DFT results

Formula	Space group	System	Theory	Remark	Result	experiment
FeAs4	C2/m	Se substituting for As (next to 3 As and 1 Fe), 1 in 24	r2SCAN+rVV10	-	substitution energy 0.79 eV	-
CoPdNi10	Imm2	neutral Pd-on-Ni antisite (site 2 of 7), 36-atom cell, from the pure elements	MACE-MPA-0 (machine-learned potential)	-	formation energy 0.19 eV	-
Y3Ir2NiAl3	P-62m, hexagonal	-	HSE06	doubtful: it includes the strain energy of another functional's geometry	formation energy -0.88 eV/atom	-
KLaZr2O6	C2/m	-	PBEsol	-	volume 18.7 Å³/atom	-
PrVO3	Pm-3m, cubic	-	PBEsol	-	density of states within about 0.4 eV of the Fermi level 1.524 states/eV per atom; spin polarisation near the Fermi level 68.91 %; largest spin moment on one atom 2.113 μB	PrVO3 (P21/c): ordered moment 1.62 μB (single crystal, for Pr, 10 K, single-crystal neutron diffraction)
RuInO4(001)	P2/c, monoclinic	7.8 Å film	r2SCAN	not the ground state	largest spin moment on one atom 1.632 μB	-
NaMnSi2O6 clinopyroxene	-	neutral Mn monovacancy (VMn), 40-atom cell	HSE06	-	mean outward shift of the defect site's first shell of neighbours 0.192 Å; largest shift of a host atom 0.535 Å	-
KNCO(11-20)	R3m, rhombohedral	8.3 Å film	r2SCAN+rVV10	-	surface energy 0.24 J/m2	-
NbRu2Al	Fm-3m, cubic	substitutional Zr on the Nb site (ZrNb), 1 in 8	r2SCAN+rVV10	-	density of states within about 0.4 eV of the Fermi level 0.249 states/eV per atom	-
ScFeSi(100)	I4/mmm, tetragonal	3.8 Å film	HSE06	doubtful	work function 3.64 eV	-
LaBrI2	Cmcm, orthorhombic	sheet, 1 layer	LDA	doubtful: it includes the strain energy of another functional's geometry	formation energy -2.02 eV/atom	-
LaNiSnSi(001)	Cmcm, orthorhombic	6.5 Å film	r2SCAN	-	surface energy 1.11 J/m2	-